Simulation summary

## LiAlO2 (P41212), (001) surface, 7.8 Å film
PBEsol+D3 results
CBM depth below vacuum: 2.6 eV

## CdCl4Zn (P2/m), sheet, 1L
GGA-PBE results
calculated E_g (direct): 4.098 eV

## ClPZr (P3m1)
HSE06@PBE results
calculated E_g (direct): 2.785 eV

## YLuSi2O7 (C2), N substituting for O (site 3 of 4), 4.76% N
GGA-PBE results
net μ_spin per cell: 1 μ_B
maximum site-projected spin moment: 0.488 μ_B

## spinel cadmium thioindate
r²SCAN results
enthalpy of formation: -0.8 eV per atom

## elpasolite cesium sodium yttrium fluoride (Fm-3m), neutral interstitial sodium, supercell of 30 atoms
GGA-PBE results
maximum displacement of a host atom from its unrelaxed position: 0.714 Å

## MoO4W (Cm), sheet, 1L
GGA-PBE results
CBM depth below vacuum: 5.4 eV

## Al3GaO6 (Cm)
GGA-PBEsol results
average volume per atom: 10 Å^3/atom

## GeHf3N8Si2 (Pm)
GGA-PBE results
enthalpy of formation: -1.2 eV per atom

## Fe2NiSi (F-43m), (110) surface, 5.9 Å film
GGA-PBE results
DOS within ~0.2 eV of E_F: 0.740 states/eV per atom
spin polarisation of the electronic states near the Fermi level: -25.19 %
maximum site-projected spin moment: 2.953 μ_B

## zinc blende cadmium(II) selenide (F-43m)
PBE+D3 results
incompressibility: 50 GPa
experiment: CdSe (P63mc): bulk modulus 53.4 GPa

## NiSi2 (Fm-3m)
GGA-PBEsol results
lattice parameter a: 5.390 Å
ρ: 4.871 g/cm3
nearest-neighbor distance averaged over all atoms: 2.334 Å
shortest interatomic distance d_min: 2.334 Å
experiment: a = 5.406 Å (cubic), density 4.83 g/cm³